DFT results

Formula; Symmetry; System; measured; Theory; Remark; Result
GaSbAl4N2P4; Cm; -; -; DFT-LDA; doubtful: it includes the strain energy of another functional's geometry; energy of formation -0.53 eV per atom
TiW2Ga3; Cmmm; -; -; r2SCAN+D3(BJ); -; energy of formation -0.05 eV per atom
Mg2Pb2S3Se; Cmm2; -; -; GAM; -; lowest optical phonon at the zone centre (negative if imaginary) 42.95 cm⁻¹
CaSiSe3; Pm-3m; -; -; r2SCAN meta-GGA; -; volume 23.4 Å³ per atom
ScTe2; Immm; +1% uniaxial strain along [010]; -; SevenNet-l3i5 (machine-learned potential); -; "energy relative to the unstrained cell 0.891 meV/atom; uniaxial stress, positive in tension 1.023 GPa"
Co4Ni3Ir; P2/m; -; -; DFT (PBEsol); -; net moment 1.10 μB per atom
Y5SbBi4; I4/m; -; -; r2SCAN meta-GGA; -; "lattice constant a 9.959 Å; lattice constant c 6.297 Å; density 7.456 g/cm³; mean distance to the nearest neighbour 3.133 Å"
RbNaMnH6; F-43m; -; -; WC; doubtful; hole mass (harmonic mean over directions) 1.779 m_e
ordered Ba0.25Ca0.75O; Cmmm; -; -; vdW-DF2; -; volume 16.8 Å³ per atom
Zr2TiNi2Si3; Cmc21; -; -; DFT (PBEsol); -; volume 14.6 Å³ per atom
Au5NiSb; P4/mmm; on the lattice of Au5NiAs; -; LAK; -; calculated band gap 0.00 eV
AuCu6In; P-6m2; -; -; PET-OMat-S (machine-learned potential); -; volume 13.8 Å³ per atom
Cr2TaNb2N5; P1; -; -; HSE06 hybrid DFT; -; calculated band gap 0.00 eV
HfTiRuNi; P4mm; -; -; DFT-LDA; -; "density of states within about 0.2 eV of the Fermi level 0.841 states/eV per atom; mean Fermi velocity 3.247 10⁵ m/s"
WRh2Al; P4/mmm; -1% biaxial strain in the (100) plane; -; r2SCAN meta-GGA; -; "density of states within about 0.2 eV of the Fermi level 0.263 states/eV per atom; mean Fermi velocity 6.899 10⁵ m/s; energy relative to the unstrained cell 4.677 meV/atom; mean in-plane stress, positive in tension -5.604 GPa"
Cd4Zn2S3Te3; Cm; +1% biaxial strain in the (001) plane, other dimensions held; -; DFT (PBEsol); -; "energy relative to the unstrained cell 1.779 meV/atom; mean in-plane stress, positive in tension 1.196 GPa"
Ga2O2ClBr; Pmm2; -; -; DD-PBE0; -; calculated band gap 4.82 eV
Pb5Ge3O8; I4mm; -; -; DFT (PBEsol); -; mean electron mass 0.30 electron masses
InSeO3Cl; P21/m; -; -; HSE06 hybrid DFT; -; calculated smallest direct gap 4.428 eV
SnSi3O8; Cmmm; -; -; DD-PBE0; -; calculated band gap 6.28 eV
CuAlF6; P-3; -0.8% biaxial strain in the (0001) plane; -; DFT (PBEsol); doubtful; volume 11.0 Å³ per atom
V2Rh3Pt; Cmmm; +3% shear strain between [010] and [001]; -; DFT (PBEsol); -; "density of states within about 0.2 eV of the Fermi level 0.973 states/eV per atom; energy relative to the unstrained cell 5.577 meV/atom; shear stress 4.451 GPa"
Mo4GaTe4Se4; F-43m; +1.5% biaxial strain in the (001) plane; unstrained Mo4GaTe4Se4 (F-43m): volume 23.03 Å³/atom (diffraction); PET-OMat-S (machine-learned potential); -; volume 24.2 Å³ per atom
PbH4; I-43m; -; -; HSE06+D3; doubtful: two programs disagree under rev-vdW-DF2; volume 18.9 Å³ per atom
MgAu2SnS4; P-42m; -; -; DFT-LDA; doubtful: it includes the strain energy of another functional's geometry; energy of formation -0.47 eV per atom
GdZn2SiGe; P4/nmm; -; -; DFT-LDA; -; "density of states within about 0.4 eV of the Fermi level 0.729 states/eV per atom; spin polarisation near the Fermi level -54.00 %; largest spin moment on one atom 6.849 μB"
MnAl; Pm-3m; spins tetrahedral; -; r2SCAN meta-GGA; doubtful; volume 13.9 Å³ per atom
CoNiSi2; P21; +3.6% biaxial strain in the (010) plane, other dimensions held; -; DFT (PBEsol); doubtful: the average over energy may be far from the value at the Fermi level itself, and can even change the other way; density of states within about 0.2 eV of the Fermi level 0.437 states/eV per atom
N; P63/mmc; -2% biaxial strain in the (0001) plane; unstrained N2 (β, hcp, P63/mmc): a = 4.039 Å (45 K, X-ray diffraction), density 0.995 g/cm³ (39 K, X-ray diffraction); HSE06+D3; -; "lattice constant a 3.593 Å; density 1.108 g/cm³; mean distance to the nearest neighbour 1.102 Å; shortest distance from N to its first shell of neighbours 1.102 Å; longest distance from N to its first shell of neighbours 1.102 Å"
Ta3PdPt2; P4/mmm; -; -; SOGGA11; -; calculated band gap 0.00 eV
Fe2IrZn; Cmmm; spins parallel; -; r2SCAN meta-GGA; doubtful: it relaxed to a cell whose proportions differ from the given one's by over 8%; net moment 1.63 μB per atom
Ba2CuH6; I4/mmm; -; -; DFT-LDA; -; density of states within about 0.2 eV of the Fermi level 0.148 states/eV per atom